Computed values

We ran r²SCAN+rVV10 on the (3 0 1) surface of CuK₂Cl₅ in I4mm, #107 and found that its γ_surf is 0.25 J/m². We ran ensemble Monte Carlo (on r²SCAN's valleys corrected by HSE06) on TiCu₃NaSe₄ in P-43m, #215 and found that its electron vd,max is 0.24 10⁷ cm/s, its electric field to reach 90% of the maximum electron drift velocity is 260 kV/cm, its MC-simulated electron mobility μn along the applied field is 15 cm²/Vs, its ensemble-averaged electron energy at a field strength of 100 kV/cm is 0.051 eV, its mean electron velocity over the first 50 nm of travel (E = 100 kV/cm) is 0.12 10⁷ cm/s and its electron drift velocity vd at E = 100 kV/cm is 0.12 10⁷ cm/s. When the (1 3 1) surface of Sc₂Si₃ in Fdd2, #43 is calculated with r2SCAN, the γ_surf is 1.22 J/m². When the (1 0 1) surface of Hf₃N₄ in Pnma, #62 is calculated with r²SCAN+rVV10, the γ_surf is 2.17 J/m². We ran r2SCAN on ZnSiAsP in Cc (temperature: 300) and found that its largest principal value of the r2SCAN BTE lattice thermal conductivity tensor at 300 K is 24.22 W/(m·K), its average lattice thermal conductivity κL at 300 K without isotope scattering (Boltzmann transport equation, r2SCAN) is 23.05 W/(m·K), its four-phonon contribution to the total scattering rate of heat-carrying phonons at 300 K (BTE, r2SCAN) is 6.1 %, its thermal-conductivity-weighted median phonon mean free path at 300 K from r2SCAN BTE calculations is 393.8 nm, its κL along a at 300 K (BTE, r2SCAN) is 22.60 W/(m·K) and its κL along b at 300 K (r2SCAN, phonon BTE) is 20.96 W/(m·K). When FeCo4Ni8 in C2/m is calculated with r2SCAN, the total magnetic moment per atom is 1.22 μ_B/atom. We ran r2SCAN on CsK₂HoP₂O₈ in P-3m1, #164 and found that its cell volume per atom is 15.7 Å^3/atom. When CsK2HoP2O8 (P-3m1) is measured, the volume is 16.04 Å³/atom (293 K, diffraction). When the (1 1 4) surface of Ag₂Sr₅O₈ in Immm, #71 is calculated with r2SCAN, the γ_surf is 0.83 J/m². When Ru is calculated with r2SCAN, the calculated density is 12.38 g/cm³, the energy relative to the most stable decomposition products is 1 meV/atom and the N(EF) is 0.79 per eV per atom. When it is measured, the density is 12.41 g/cm³ (hexagonal, 293 K). When β-TaON in P2₁/c, #14 is calculated with the Bethe-Salpeter equation (on r²SCAN's bands), the BSE binding energy of the lowest singlet exciton is 0.185 eV, the singlet–triplet exchange splitting of the lowest exciton is 23.9 meV, the lowest bright exciton oscillator strength for optimally polarised light is 0.5 per nm³, the total oscillator strength f_tot of the first bright exciton is 0.17 per nm³, the energy of the first non-dark singlet exciton relative to the lowest singlet is 0.000 meV and the energy of the first bright exciton relative to the lowest singlet exciton is 36 meV. We ran r2SCAN on YZr3Al8 in R3m and found that its elastic shear modulus is 93 GPa and its E is 219 GPa. When Ru₃Sr₂O₁₀ in C2, #5 is calculated with r2SCAN, the heat of formation is -1.66 eV/atom. When AgLa₃O in Cmcm, #63 is calculated with Boltzmann equation in r²SCAN (remark: without scattering by electrons; metallic, and in good metals electrons carry most of the heat; the lattice part leaves out scattering by electrons, so may be too high), the κL,max/κL,min at 300 K (r2SCAN, BTE) is 1.55, the lattice contribution to the thermal conductivity along the least conducting axis at 300 K, calculated by solving the BTE with the r²SCAN functional is 1.10 W/(m·K) and the directionally averaged lattice contribution to the thermal conductivity at 300 K (DFT, r2SCAN) is 1.5 W/(m·K). When alpha-Nb₂C in Pnma, #62 is calculated with r2SCAN, the square root of the Fermi-surface average of v_F² is 3.71 10⁵ m/s. When Nb₅SnSe₈ in C2/m, #12 is calculated with r2SCAN, the heat of formation is -0.85 eV/atom. When MgB in R-3m, #166 is calculated with r2SCAN, the relative spread of the superconducting gap over the Fermi surface (r2SCAN, with any SOC correction) is 329 %, the intrinsic London penetration depth from r²SCAN, with any correction for spin-orbit coupling is 40 nm, the intrinsic coherence length ξ0 (r²SCAN, SOC-corrected where applicable) is 863 nm, the λ × mean-squared phonon energy from r2SCAN (SOC correction included, if any) is 1814 meV² and the ω_log (r2SCAN, with any SOC correction) is 56.4 meV. When sanmartinite (WZnO₄) is calculated with perturbation theory (r²SCAN+U), the high-frequency dielectric constant ε∞ used in the AMSET calculation is 4.8. We ran r²SCAN+rVV10 on AlSr₃Sb₃ in Cmce, #64 and found that its bulk modulus B is 39 GPa. When it is measured, the bulk modulus is 34.2 GPa (speed of sound). When In₃Sc₇ in Immm, #71 (wavelength: 633, thickness: 10) is calculated with PBEsol, the lowest principal plasma energy is 1.80 eV, the second-highest principal plasma energy divided by the highest is 0.77, the reflectance (633 nm) is 50 %, the plasmonic quality factor −ε1/ε2 at 633 nm is 0.18, the CIELAB L* is 73 and the CIE a* is 3. When BaNa₂GeO₄ in I-42m, #121 (temperature: 300) is calculated with Boltzmann equation in the hybrid HSE06, the HSE06-BTE ⟨κl⟩ at 300 K is 2.04 W/(m·K), the κL along the lowest-κ direction at 300 K (HSE06, BTE) is 1.59 W/(m·K), the lattice thermal conductivity anisotropy ratio κ_max/κ_min at 300 K (BTE, HSE06) is 1.43, the average phonon linewidth as a percentage of frequency at 300 K from a BTE calculation at the HSE06 level is 4.62 % and the wave-like tunneling fraction of κL at 300 K from the Boltzmann transport equation with HSE06 is 17.50 %. When BaIn2Sb4 in Pnma is calculated with AMSET without the carriers' screening of phonons (r²SCAN's bands fitted to HSE06's, with spin-orbit coupling), the Seebeck coefficient calculated with AMSET at 600 K and an electron concentration of 10¹⁹ cm⁻³ is -312 μV K⁻¹, the intrinsic electron–polar-phonon scattering rate at 600 K is 59.3 per ps and the relative contribution of polar optical phonons to electron scattering in the pure crystal at 600 K is 92 %. When LaAu2Al3 in P6/mmm is calculated with r2SCAN, the elastic shear modulus is 54 GPa and the E is 138 GPa. When the (0 1 0) surface of Sc₅Sb₄Se in Immm, #71 is calculated with r²SCAN+rVV10, the WF is 3.94 eV. When double perovskite In₂MnNiO₆ is calculated with Meep, on r²SCAN+U with the gap of HSE06, the extinction ratio of the wire-grid polarizer at 248 nm is 26.8 dB and the WGP transmittance T at λ = 248 nm is 48 %. When ScCuBaS₃ in Cmcm, #63 is calculated with HSE06, the calculated band-gap energy is 1.76 eV. As measured, it has a band gap of 2.06 eV (powder, diffuse reflection spectroscopy). We ran r2SCAN on the (1 1 1) surface of AlTcHf₂ in Fm-3m, #225 and found that its WF is 4.10 eV. When Ga₃Ag₃SiS₈ in P-4, #81 is calculated with r2SCAN, the largest principal value of the r2SCAN BTE lattice thermal conductivity tensor at 300 K is 1.13 W/(m·K). We ran r2SCAN on Cu2GeTeS2 in Cc (carriers: holes, per-atom: 0.1) and found that its r2SCAN superconducting transition temperature at a doping of 0.1 holes per atom is 0.0 K, its Tc (anisotropic, r2SCAN, 0.1 holes/atom) is 0.0 K, its r2SCAN λep at a hole doping of 0.1 h⁺/atom is 0.31 and its r2SCAN ωln for hole doping of 0.1 per atom is 12.3 meV. We ran r²SCAN+rVV10 on the (0 1 1) surface of FeMn₃Ge₂ in Ibam, #72 and found that its γ_surf is 1.47 J/m². We ran r2SCAN on ScCoSr₂AsO₃ in P4/nmm, #129 and found that its heat of formation is -2.55 eV/atom. We ran r²SCAN, harmonic on Ti₄N₅ in I4/m, #87 and found that its min ω_opt(Γ) (r2SCAN, < 0 if imaginary) is 92 cm-1, its maximum Γ-point phonon frequency ω_max (r²SCAN, no non-analytic term correction) is 640 cm-1, its softest cell-doubling zone-boundary phonon in r2SCAN (imaginary frequencies given as negative) is 85 cm-1, its largest imaginary phonon frequency (r2SCAN, given as negative, 0 if none) is 0 cm-1, its r²SCAN maximum phonon frequency ω_max is 718 cm-1 and its r²SCAN mean phonon frequency is 407 cm-1. When Zn₄SeS₃ in R3m, #160 is calculated with r2SCAN, the elastic shear modulus is 34 GPa and the E is 89 GPa.